Crystal & Space group & Case & Functional & Remark & Result & expt. \\
\hline
tetragonal ordered MnFe$_{2}$Al$_{1.5}$In$_{1.5}$ & I4/mmm, No. 139 & - & GGA-PBEsol & - & K$_{0}$ 99 GPa & - \\
ScZrRuCu & F-43m & - & GGA-PBEsol & without LO-TO splitting & highest phonon wavenumber at q = 0 (without LO–TO splitting) 242 cm-1 & - \\
trigonal Cs$_{3}$F$_{2}$Cl & P$\bar{3}$m1, No. 164 & - & r2SCAN+SOC & - & average volume per atom 32 Å³ per atom & - \\
tetragonal MnRb$_{2}$Cl$_{5}$Br & I4mm, No. 107 & - & HSE & - & theoretical density 3.040 g/cm³; average nearest-neighbor distance 2.594 Å; a 7.221 Å; c-axis lattice parameter 10.12 Å; average nearest-neighbor distance at the 12-coordinate Rb site 3.608 Å & - \\
orthorhombic Si$_{2}$Ge$_{3}$C & Imm2, No. 44 & - & GGA-PBEsol & - & wavenumber of the lowest-lying optical phonon at the Brillouin zone centre (negative if imaginary) 87.90 cm-1 & - \\
Sb4TeSe5 & Cm & - & LC-ωPBE & - & calculated minimum direct band gap 3.664 eV & - \\
tetragonal Ga$_{2}$BaSe$_{4}$ & I4/m, No. 87 & - & GGA-PBEsol & - & K$_{0}$ 20 GPa & - \\
tetragonal InMo$_{3}$ & P4/mmm, No. 123 & - & PET-MAD-S 1.6 (machine-learned potential) & doubtful: it relaxed to a cell whose proportions differ from the given one's by over 8% & average volume per atom 17 Å³ per atom & - \\
rhombohedral Al$_{2}$Ga$_{5}$SbAs$_{6}$ & R3m, No. 160 & - & GGA-PBEsol & - & elastic stiffness coefficient c$_{44}$ 34.85 GPa; Voigt-Reuss-Hill Poisson ratio ν$_{VRH}$ 0.257; empirical Vickers hardness estimate 5.824 GPa; longitudinal wave speed c$_{L}$ in a polycrystal 4.900 km s⁻¹; transverse elastic wave velocity in the polycrystal 2.803 km s⁻¹; Debye temperature (elastic) 323.6 K & - \\
trigonal HfBaAs$_{2}$O$_{8}$ & P$\bar{3}$, No. 147 & - & MS0 & - & electron effective mass m* 0.50 mₑ & - \\
tetragonal V$_{2}$ZrN$_{3}$ & P4/nmm, No. 129 & - & PET-OMat-S (machine-learned potential) & - & average volume per atom 10 Å³ per atom & - \\
FePd5 & P-62m & - & EAM (force field) & - & Hill-averaged shear modulus G$_{H}$ 52.42 GPa; modulus of elasticity (Hill average) 144.3 GPa; elastic stiffness coefficient c$_{11}$ 284.8 GPa; elastic stiffness coefficient c$_{12}$ 176.2 GPa; elastic stiffness coefficient c$_{13}$ 134.1 GPa; elastic stiffness coefficient c$_{33}$ 290.1 GPa & - \\
rhombohedral ordered Mg$_{0.5}$Hg$_{0.5}$Se$_{0.75}$Te$_{0.25}$ & R3m, No. 160 & +1% (11$\bar{2}$0) biaxial strain & r²SCAN & - & calculated band-gap energy 0.3 eV & - \\
monoclinic ordered KLiTe$_{0.75}$Se$_{0.25}$ & Pm, No. 6 & - & r²SCAN & - & mean nearest-neighbour (NN) distance of tellurium for a coordination number of 4 2.933 Å; mean nearest-neighbour (NN) distance of selenium for a coordination number of 4 2.798 Å & - \\
monoclinic ZnCaBaCs$_{2}$Se$_{4}$ & Cm, No. 8 & +1% (010) biaxial strain & GGA-PBEsol & - & static ε$_{r}$ 12 & - \\
monoclinic SnSr$_{3}$Li$_{4}$GeN$_{6}$ & Cm, No. 8 & - & MS0 & - & average volume per atom 14 Å³ per atom & - \\
rhombohedral Bi$_{2}$PdCaO$_{6}$ & R3, No. 146 & - & DFT-LDA & doubtful: it includes the strain energy of another functional's geometry & E$_{f}$ -1.7 eV atom⁻¹ & - \\
tetragonal Fe$_{5}$W$_{3}$ & P4/mmm, No. 123 & pressurized to 1.5 GPa & PBEsol+SOC & - & density of states within about 0.2 eV of the Fermi energy 0.796 states/eV per atom; largest on-site spin moment 2.063 μ_B; largest magnitude of the atomic orbital moment μ$_{L}$ 0.100 μ_B & - \\
triclinic Sn$_{2}$ZnBeSb$_{3}$P & P1, No. 1 & - & HISS & - & calculated minimum direct band gap 1.049 eV & - \\
monoclinic CuCl$_{3}$ & C2/m, No. 12 & -3.6% axial strain along [001] at fixed cross-section & r2SCAN+D4 & - & net spin moment 0.0 μB per atom & - \\
tetragonal MnNb$_{2}$ & I4/mcm, No. 140 & - & HSE & - & wavenumber of the lowest-lying optical phonon at the Brillouin zone centre (negative if imaginary) 65.15 cm-1 & - \\
CsRbLi2I4 & Imm2 & - & r²SCAN & - & calculated band-gap energy 4.3 eV & - \\
wolframite-type zinc molybdate & - & ε_[001] = +1.5%, uniaxial & HSE & - & average volume per atom 11 Å³ per atom & unstrained ZnMoO4 (P-1): volume = 14.27 Å³/atom (diffraction) \\
ScRhCu2 & P4/mmm & - & GGA-PBEsol & - & average volume per atom 14 Å³ per atom & - \\
Pt2Mo-type Ni$_{2}$Mo & - & -4.5% (001) biaxial strain, out-of-plane dimension fixed & HSE & - & calculated band-gap energy 0.0 eV & - \\
monoclinic CaOBr & C2/m, No. 12 & - & DD-r2SCANH & - & calculated minimum direct band gap 6.682 eV & - \\
trigonal MnLaSbO$_{6}$ & P312, No. 149 & -3% (10$\bar{1}$0) biaxial strain & HSE & - & average volume per atom 13 Å³ per atom & - \\
orthorhombic GaV$_{3}$N & Cmcm, No. 63 & - & vdW-DF-cx & - & density of states within about 0.4 eV of the Fermi energy 0.769 states/eV per atom & - \\
orthorhombic ordered Rb$_{0.5}$Cs$_{0.5}$NaSe$_{0.5}$S$_{0.5}$ & Imm2, No. 44 & - & EV93 & - & average high-frequency dielectric constant 3.563; direction-averaged n(0) 1.888 & - \\
zinc blende beryllium sulfide & - & ε_[110] = +1%, uniaxial & r²SCAN & - & calculated band-gap energy 3.5 eV & unstrained BeS (F-43m): band gap = 5.5 eV \\
cubic RuMo$_{2}$ & Fd$\bar{3}$m, No. 227 & - & revTPSS & doubtful: it includes the strain energy of another functional's geometry & E$_{f}$ 0.4 eV atom⁻¹ & - \\
rhombohedral BiAlZn$_{2}$O$_{6}$ & R3, No. 146 & - & HSE & - & electron effective mass m* 0.30 mₑ & - \\